Benchmark for C6H14CuN2O5 (C2/c)

Volume. Calculations give 8.17 Å³/atom with r2SCAN+rVV10. In the lab it is 8.56 Å³/atom (193 K, diffraction).